{"compound": "ordered Cr2FeAl0.5Ga0.5", "space_group": "Pmmn, orthorhombic", "system": "-3% biaxial strain in the (010) plane", "method": "r2SCAN", "remark": "doubtful", "energy difference ΔE with respect to the unstrained lattice [meV atom⁻¹]": 34.46}
{"compound": "Ga2Al4P3Sb3", "space_group": "P-4m2, tetragonal", "system": "-3.6% biaxial strain in the (001) plane", "method": "PBEsol", "energy difference ΔE with respect to the unstrained lattice [meV atom⁻¹]": 22.21, "mean in-plane normal stress in the tension-positive convention [GPa]": -4.195}
{"compound": "1T-vanadium ditelluride", "space_group": "P-3m1, trigonal", "system": "+3% biaxial strain in the (0001) plane", "expt.": "unstrained VTe2 (C2/m): volume = 24.47 Å³/atom (diffraction)", "method": "LDA", "remark": "doubtful", "cell volume per atom [Å3/atom]": 23.4}
{"compound": "CoNiP", "space_group": "P4/nmm", "system": "+3% biaxial strain in the (100) plane, other dimensions held", "method": "MACE-MPA-0 (machine-learned potential)", "energy difference ΔE with respect to the unstrained lattice [meV atom⁻¹]": 26.81, "mean in-plane normal stress in the tension-positive convention [GPa]": 12.16}